DFT results

Formula  Space group  System  Method  Remark  Result  experimental value
lawrencite (FeCl2)  -  -  r²SCAN+D4  in its own antiferromagnetic order  magnetization M 0.0 Bohr magnetons per atom  saturation moment per atom = 1.467 μB (single crystal, in a saturating field, 4.2 K, saturation magnetisation above the metamagnetic transition)
hexagonal IrSi3  P6_3mc  -  AM05  -  enthalpy of formation 0.0 eV/atom  -
L12 PdCu3  Pm-3m  -  LAK  -  lattice parameter along the a axis 3.769 Å  a = 3.65 Å (L1_2)
rocksalt SrO  Fm-3m  -  r²SCAN0  without LO-TO splitting  maximum zone-center phonon frequency (no LO-TO splitting) 224 cm⁻¹  highest zone-centre phonon = 227 cm⁻¹ (infrared dielectric response)
Sb5O7I  P21/c  on the r2SCAN+rVV10 structure  G₀W₀@HSE06  -  computed band gap E_g 4.5 eV  optical gap = 3.3 eV (2MC, single crystal, 298 K, optical absorption edge)
cubic CuF  F-43m  -  r²SCAN+D3  -  enthalpy of formation -0.9 eV/atom  -
Bi2O2Se  I4/mmm  -  HSE06+D3  -  electronic contribution to the dielectric constant 10.4  electronic permittivity = 13.3 (single crystal, in the basal plane, infrared reflectivity fit)
Al2Mo3O12  P21/c  -  PBEsol  -  static k value 7  -
rocksalt TmAs  -  -  HSEsol  -  lattice parameter along the a axis 5.665 Å  a = 5.711 Å (NaCl type)
B1 PbSe  -  geometry optimized at the r²SCAN+rVV10 level  DD-RSH-CAM  -  computed smallest direct band-gap energy E_g,dir 0.53 eV  smallest direct gap = 0.29 eV (rocksalt, 300 K, direct)
tetragonal Na3MoO4Cl  P4/nmm  -  AM05  -  lattice parameter along the a axis 7.564 Å; lattice parameter c 5.382 Å  a = 7.494, c = 5.341 Å (296 K, diffraction)
Er2CdS4 spinel  -  based on the r2SCAN crystal structure  G₀W₀@PBE  4f levels left out  computed band gap E_g 2.4 eV  band gap = 1.8 eV (spinel)
cubic GdB6  Pm-3m  -  PBE  -  spin moment of gadolinium 6.78 μ_B  ordered moment = 6.9 μB (for Gd, neutron diffraction)
AuSe  C2/m  -  SCAN  -  lattice parameter along the a axis 8.832 Å; b-axis lattice constant 3.662 Å; lattice parameter c 6.301 Å; angle between the a and c axes 104.04 °  a = 8.355, b = 3.663, c = 6.262 Å (X-ray diffraction, on the paper's own axes)
Bi2MoO6  P21/c  -  PBE  -  volume 16 Å^3/atom  Bi2MoO6 (Pca21): volume = 13.64 Å³/atom (diffraction)
monoclinic Ga4SnSe7  Pc  -  r²SCAN+D4  -  volume 27 Å^3/atom  volume = 26.25 Å³/atom (293 K, diffraction)
GaF3  R-3c  -  r²SCANh  -  enthalpy of formation -3.0 eV/atom  formation enthalpy = -1160 kJ/mol (298 K, thermochemical tables)
orthorhombic Be2(BO3)(OH)  Pbca  -  HSE06  of the electrons alone, at long wavelengths  optical refractive index 1.57; linear birefringence 0.0729  refractive index = 1.5873 (hambergite, orthorhombic, at 589 nm, biaxial crystal), size of the birefringence = 0.072 (hambergite, single crystal, at 589 nm, natural mineral)
GdFeO3  Pnma  -  HSE06+D3  -  electronic contribution to the dielectric constant 5.12  -
monoclinic Li2In2GeS6  Cc  -  SCAN  -  volume 23 Å^3/atom  volume = 22.29 Å³/atom (296 K, diffraction)
cubic perovskite CsPbCl3  -  geometry optimized at the r²SCAN+rVV10 level  DD-r²SCANH with spin-orbit coupling  -  computed band gap E_g 2.3 eV  -
manganosite (MnO)  -  based on the r²SCAN + U crystal structure  r²SCAN+U with independent particles and HSE06's gap, where absorption reaches 1 per μm  by direct transitions alone, 0.79 eV above the indirect gap  computed optical bandgap (E_g^opt) 3.70 eV  band gap = 3.6 eV (manganosite)
geversite (PtSb2)  -  -  revPBE+D3  -  computed band gap E_g 0.0 eV  band gap = 0.1 eV
zincblende BN  -  -  r²SCAN+rVV10  -  elastic stiffness constant C33 825 GPa; elastic stiffness constant C44 470 GPa; elastic stiffness constant C66 470 GPa  C44 = 480 GPa